Computed values

Crystal	Symmetry	experiment	Functional	Result
SiAs2O5(310) slab	Cmc21	-	r²SCAN	γ_surf 0.04 J/m2
K2BeH4(001) slab	Pnma	-	r²SCAN	γ_surf 0.26 J/m2
Pr2SeS2	Pnma	-	HSE06+D3	energy above the lowest-energy combination of other phases -10 meV/atom
rhombohedral BiFeO3	R3c	volume = 12.40 Å³/atom (10 K, diffraction)	r²SCAN	average volume per atom 12.4 Å3/atom